Computed values

TaSnSe2 (P-6m2) was studied in SCAN+rVV10, where its calculated bandgap equals 0.0 eV. Zr2Cd3 (P4/nmm) was studied in DFT (PBEsol), where its calculated bandgap equals 0.0 eV. Within SCAN, Cu2ZnSiSe2Te2 (Fmm2) (uniaxial strain ε = +2% along [001]) is found to have a calculated bandgap of 0.3 eV. Within r²SCAN+D4, orthorhombic BaSi2 (Pnma) is found to have a calculated bandgap of 1.0 eV. Experimentally, it has a band gap of 1.24 eV (diffuse reflectance). Sr2LuPO6 (Fm-3m) (started as R-3) was studied in hybrid DFT (HSE06), where its calculated bandgap equals 6.7 eV. Rb2SrCd2S4 (C2/m) (biaxially strained by -2% in the (001) plane) was studied in DFT (r2SCAN), where its calculated bandgap equals 2.3 eV. α-HgS ((11-20) in-plane biaxial strain of +1.6%, no out-of-plane cell relaxation) was studied in HSE06+D3(BJ), where its calculated bandgap equals 2.3 eV. In the lab, unstrained HgS (P3221) shows a band gap of 2.0 eV. Within HSE06+D3, TeBr3 (Cm) is found to have a calculated bandgap of 2.9 eV. VMoNbC3 (Imm2) was studied in DFT (r2SCAN), where its calculated bandgap equals 0.0 eV. Cd3HgTe4 (R3m) (uniaxial strain ε = +0.75% along [1-100]) was studied in evGW0@r²SCAN, where its calculated bandgap equals 0.9 eV. In experiments on Cd0.75Hg0.25Te (alloy, F-43m), the optical gap is 1.15 eV (film, electrodeposited as x = 0.72, annealed at 300 C with Hg loss, optical absorption). Within SOGGA, YFe2Ga2C (P4/mmm) is found to have a calculated bandgap of 0.0 eV. Within r²SCAN+D3(BJ)-ATM, SiO2 (P21/c) (biaxially strained by -2.4% in the (001) plane) is found to have a calculated bandgap of 6.5 eV. Measurements on unstrained SiO2 (phase not stated) find a band gap of 9.0 eV (300 K).